Simulation summary

Q: What does DFT-PBEsol give for vanadium at the Mo position (site 1 of 2) in tetragonal Mo2PbCaO8 (#82) (on 1 of 4 sublattice sites)?
A: The unit-cell parameter a is 5.255 Å, the lattice constant c is 11.42 Å, the average distance from the impurity site to the 4 nearest atoms is 1.730 Å and the volume change per atom is -4.630 %.

Task: estimate the DFT-PBEsol result for cubic Ag6MgCl8 (#225).
Answer: unit-cell parameter a 10.85 Å

Q: What does DFT-PBEsol give for orthorhombic Ni3CoSi8 (#47)?
A: The unit-cell parameter a is 3.787 Å, the length of lattice vector b is 5.354 Å and the lattice constant c is 7.570 Å.

Task: estimate the DFT-PBE result for tetragonal Co2SrAs2 (#139).
Answer: unit-cell parameter a 3.979 Å, lattice constant c 11.65 Å, density 6.396 g/cc, average distance from each atom to its closest neighbor 2.524 Å and closest atom–atom distance 2.334 Å
When Co2SrAs2 (I4/mmm) is measured, a = 3.947, c = 11.773 Å (ThCr2Si2-type body-centred tetragonal, diffraction).

Task: estimate the DFT-PBEsol result for tetragonal Al3NiRu (#107).
Answer: unit-cell parameter a 3.056 Å and lattice constant c 13.95 Å

Q: What does DFT-PBE give for 3C-SiC?
A: The unit-cell parameter a is 4.380 Å.
In the lab, it shows a = 4.36 Å (3C, 298 K).

Q: What does DFT-PBE give for a Zn_Al center (site 3 of 3) in monoclinic Al3In3As5Sb (#8) (16.7% Zn substitution)?
A: The unit-cell parameter a is 14.09 Å, the length of lattice vector b is 4.239 Å, the lattice constant c is 12.17 Å, the average distance from the impurity site to the 4 nearest atoms is 2.511 Å and the volume change per atom is -0.229 %.

Task: estimate the DFT-PBE result for cubic ordered Sn0.125Si0.875 (#215).
Answer: unit-cell parameter a 5.613 Å

Q: What does PBE+D3(BJ) give for a Ge_Ga center (next to 1 In and 3 Se) in trigonal ordered In0.25Ga0.75Se0.75S0.25 (#156) (on 1 of 12 sublattice sites)?
A: The unit-cell parameter a is 3.810 Å, the lattice constant c is 15.95 Å, the average distance from the impurity site to the 4 nearest atoms is 2.583 Å and the volume change per atom is 0.716 %.

Task: estimate the DFT-PBE result for an Al_Sn center (site 2 of 2) in orthorhombic Sn2Mg3Pd3 (#25) (12.5% Al substitution).
Answer: unit-cell parameter a 4.410 Å, length of lattice vector b 6.212 Å, lattice constant c 5.321 Å, average distance from the impurity site to the 12 nearest atoms 2.880 Å and volume change per atom -1.260 %

Q: What does DFT-PBEsol give for an In_Ga center in trigonal ScGaCu2O4 (#164) (on 1 of 4 sublattice sites)?
A: The unit-cell parameter a is 3.136 Å, the lattice constant c is 11.39 Å, the average distance from the impurity site to the 6 nearest atoms is 2.167 Å and the volume change per atom is 2.810 %.

Task: estimate the DFT-r2SCAN result for trigonal CSi3 (#156).
Answer: unit-cell parameter a 3.413 Å and lattice constant c 11.67 Å

Task: estimate the DFT-PBE result for Ti substituting for Ta (site 2 of 4) in Ta2VN3 (P3) (8.33% Ti).
Answer: unit-cell parameter a 5.131 Å, lattice constant c 5.697 Å, average distance from the impurity site to the 6 nearest atoms 2.153 Å and volume change per atom -0.667 %

Q: What does DFT-PBE give for an Ag_Mg center (site 2 of 2) in hexagonal SnAlMg6 (#187) (on 1 of 18 sublattice sites)?
A: The unit-cell parameter a is 6.219 Å, the lattice constant c is 5.129 Å, the average distance from the impurity site to the 12 nearest atoms is 3.093 Å and the volume change per atom is -1.203 %.

Q: What does DFT-r2SCAN give for hexagonal VB2?
A: The unit-cell parameter a is 2.988 Å and the lattice constant c is 3.015 Å.
In experiments on VB2 (P6/mmm), a = 3, c = 3.05 Å (AlB2 type, approximate).

Task: estimate the DFT-PBE result for HfNb3Al2C2 (P3m1).
Answer: unit-cell parameter a 3.147 Å and lattice constant c 14.09 Å

Task: estimate the DFT-PBE result for orthorhombic Ta4ZrC5 (#71).
Answer: unit-cell parameter a 3.193 Å, length of lattice vector b 4.524 Å, lattice constant c 15.98 Å, density 12.59 g/cc, average distance from each atom to its closest neighbor 2.242 Å and closest atom–atom distance 2.233 Å

Q: What does DFT-PBEsol give for tetragonal AuPtTi2 (#123)?
A: The unit-cell parameter a is 2.816 Å, the lattice constant c is 7.849 Å, the density is 13.02 g/cc, the average distance from each atom to its closest neighbor is 2.764 Å and the closest atom–atom distance is 2.747 Å.

Task: estimate the DFT-PBE result for trigonal ordered Cd0.5Zn0.5O (#156).
Answer: unit-cell parameter a 3.440 Å and lattice constant c 11.37 Å

Q: What does DFT-PBE give for a Cu_Ru center in B2 RuAl (#221) (on 1 of 16 sublattice sites)?
A: The unit-cell parameter a is 3.002 Å, the average distance from the impurity site to the 8 nearest atoms is 2.648 Å and the volume change per atom is -0.146 %.

Task: estimate the DFT-PBEsol result for PbFCl-type BaFCl.
Answer: unit-cell parameter a 4.365 Å and lattice constant c 7.202 Å
Experimentally, it has a = 4.394 Å (PbFCl type).

Task: estimate the DFT-r2SCAN result for a P_S center in lautite (CuAsS) (on 1 of 8 sublattice sites).
Answer: unit-cell parameter a 11.33 Å, length of lattice vector b 3.774 Å, lattice constant c 5.404 Å, average distance from the impurity site to the 4 nearest atoms 2.244 Å and volume change per atom -0.058 %

Q: What does DFT-PBEsol give for an Al_Pb center in rhombohedral ordered PbSe0.5Te0.5 (#166) (on 1 of 14 sublattice sites)?
A: The unit-cell parameter a is 4.417 Å, the lattice constant c is 21.38 Å, the average distance from the impurity site to the 6 nearest atoms is 2.813 Å and the volume change per atom is -2.325 %.

Task: estimate the DFT-r2SCAN result for a K_Ba center in ThCr2Si2-type Pd2BaAs2 (on 1 of 5 sublattice sites).
Answer: unit-cell parameter a 4.481 Å, lattice constant c 10.55 Å, average distance from the impurity site to the 18 nearest atoms 3.515 Å and volume change per atom -0.459 %

Task: estimate the DFT-PBE result for a Mn_Co center in rhombohedral Al4Co (#166) (14.3% Mn substitution).
Answer: unit-cell parameter a 2.829 Å, lattice constant c 32.24 Å, average distance from the impurity site to the 6 nearest atoms 2.550 Å and volume change per atom 0.520 %

Task: estimate the DFT-PBEsol result for rhombohedral ordered Zn0.5Cd0.5SnO3 (#146).
Answer: unit-cell parameter a 5.409 Å and lattice constant c 14.39 Å

Q: What does DFT-PBEsol give for a Sn_Nb center in tetragonal NbTi2N3 (#139) (on 1 of 5 sublattice sites)?
A: The unit-cell parameter a is 3.045 Å, the lattice constant c is 12.80 Å, the average distance from the impurity site to the 6 nearest atoms is 2.132 Å and the volume change per atom is 1.567 %.

Task: estimate the DFT-PBE result for Al substituting for Sn in β-Sn (I41/amd) (3.12% Al).
Answer: unit-cell parameter a 5.913 Å, lattice constant c 3.213 Å, average distance from the impurity site to the 6 nearest atoms 2.971 Å and volume change per atom -1.058 %

Task: estimate the DFT-PBEsol result for rhombohedral InGaAsBi (#160).
Answer: unit-cell parameter a 4.391 Å, lattice constant c 21.45 Å, density 6.515 g/cc, average distance from each atom to its closest neighbor 2.572 Å and closest atom–atom distance 2.455 Å

Q: What does rVV10 give for rhombohedral GeBi2Te4 (#160)?
A: The unit-cell parameter a is 4.422 Å and the lattice constant c is 42.28 Å.

Task: estimate the DFT-r2SCAN result for a Ga_Zn center (site 4 of 5) in rhombohedral ordered ZnS0.6Se0.4 (#160) (20% Ga substitution).
Answer: unit-cell parameter a 3.889 Å, lattice constant c 49.62 Å, average distance from the impurity site to the 4 nearest atoms 2.562 Å and volume change per atom 4.160 %

Task: estimate the DFT-PBE result for a Ga_Si center (site 4 of 4) in trigonal ordered Sn0.5Si0.5C (#156) (8.33% Ga substitution).
Answer: unit-cell parameter a 3.354 Å, lattice constant c 22.14 Å, average distance from the impurity site to the 4 nearest atoms 2.129 Å and volume change per atom 0.782 %